Simulation summary

Within r2SCAN, CsLa2AgSe4 in Cmcm is found to have a calculated E_gap of 1.73 eV.
Within r2SCAN, BeAl2O4 (beryllium aluminium oxide) in No. 51 is found to have a shear modulus G of 158 GPa and a modulus of elasticity of 384 GPa. Experiment gives BeAl2O4 (chrysoberyl) a shear modulus of 160 GPa (single crystal, 298 K, isotropic aggregate value). Experiment gives BeAl2O4 (Pnma) a Young's modulus of 446 GPa.
Within RPBE, antiperovskite AlLa3C (compare: mixture) is found to have a GGA-RPBE atomic volume of 28.95 Å³ per atom and a formation energy computed using the RPBE functional of -0.195 eV per atom.
rhombohedral germanium(II) selenide was studied in PBEsol, where its volume per atom equals 21.9 Å³ per atom. In the lab, GeSe (Pnma) shows a volume of 22.91 Å³/atom (diffraction).